Computed values

LiAuF6 (space group R-3, no. 148); DFT-PBEsol (remark: doubtful); cell volume per atom 12.7 Å³/atom
PdNiAgIn2 (space group P3m1, no. 156), (0001) in-plane biaxial strain of +0.75%; DFT-PBEsol; perpendicular strain ε⊥ along the (0001) normal -0.497 %
SiGe9 (space group Imm2), -0.5% biaxial strain in the (100) plane; SevenNet-l3i5 (machine-learned potential); strain-induced change in total energy 0.419 meV atom⁻¹; mean in-plane stress (negative in compression) -0.572 GPa
H (space group Cmmm, no. 65); PBE0; computed minimum direct band gap 11.17 eV; vs observed: H2 (P63/mmc): band gap = 14.5 eV (vacuum-ultraviolet absorption)
Na2Be2AsSb (space group P-6m2, no. 187); PET-MAD-S 1.6 (machine-learned potential) (remark: without LO-TO splitting); ω_max(Γ) 604 cm^-1
CoNiSi4 (space group Imma, no. 74); DFT-PBE; formation energy per atom -0.45 eV/atom
Zr3Sn3N8 (space group R-3m, no. 166); DFT-PBEsol; polycrystalline shear modulus in the Voigt-Reuss-Hill approximation 75.49 GPa; E_VRH 200.5 GPa; elastic stiffness coefficient c11 310.0 GPa; elastic stiffness coefficient c12 142.6 GPa; elastic stiffness coefficient c13 132.3 GPa
MgO (space group Fm-3m), at 10 GPa; DFT-PBE; computed minimum direct band gap 5.090 eV; vs observed: MgO (Fm-3m) at ambient pressure: band gap = 7.8 eV